Formula	Symmetry	Functional	Result	experiment
Ta1 Ti5	Amm2, No. 38	PET-OMat-S (machine-learned potential)	lowest optical phonon at the zone centre (negative if imaginary) 61.15 cm⁻¹	-
Nb4FeIr3	I4/mmm	SevenNet-0 (machine-learned potential)	lowest optical phonon at the zone centre (negative if imaginary) -43.08 cm⁻¹	-
LaPtPb2Si	I4mm	rev-vdW-DF2	lowest optical phonon at the zone centre (negative if imaginary) 35.40 cm⁻¹	-
Ga1 La1 O4 Sr1	I4mm, No. 107	r2SCAN	lowest optical phonon at the zone centre (negative if imaginary) 99.89 cm⁻¹; mean electronic relative permittivity 4.213; long-wavelength refractive index (mean over directions) 2.053; birefringence (extraordinary less ordinary index) 0.039	Ga1 La1 O4 Sr1 (tetragonal K2NiF4 type, I4/mmm): electronic permittivity = 4.05 (single crystal, along c, 10 K, far-infrared reflectance); Ga1 La1 O4 Sr1 (alloy, I4/mmm): refractive index = 2.0189 (in the basal plane, ellipsometry at 488 nm)
Pd8 Zr1	I4/mmm, No. 139	PET-OMat-S (machine-learned potential)	lowest optical phonon at the zone centre (negative if imaginary) 117.3 cm⁻¹	-
Mn3 Ru7	P3m1, No. 156	PET-OMat-S (machine-learned potential)	lowest optical phonon at the zone centre (negative if imaginary) 52.78 cm⁻¹	-
C5 Hf1 Si2 Ta2	R3m, No. 160	PET-OMAD-S (machine-learned potential)	lowest optical phonon at the zone centre (negative if imaginary) 45.32 cm⁻¹	-
Co3 Nb1 Zn2	P4/mmm, No. 123	PET-OMat-S (machine-learned potential)	lowest optical phonon at the zone centre (negative if imaginary) 111.0 cm⁻¹	-
La1 Os1 Ru1 Si2	I-4m2, No. 119	PBEsol	lowest optical phonon at the zone centre (negative if imaginary) 118.2 cm⁻¹	-
Ag6 In2 Sb1 Sn1	P-6m2, No. 187	SevenNet-0 (machine-learned potential)	lowest optical phonon at the zone centre (negative if imaginary) -28.27 cm⁻¹	-
Ge1 Sc2 Se4	Fd-3m, No. 227	PBEsol	lowest optical phonon at the zone centre (negative if imaginary) 64.80 cm⁻¹	-
Ir2 Ta1	Pnma, No. 62	PBEsol	lowest optical phonon at the zone centre (negative if imaginary) 88.22 cm⁻¹	-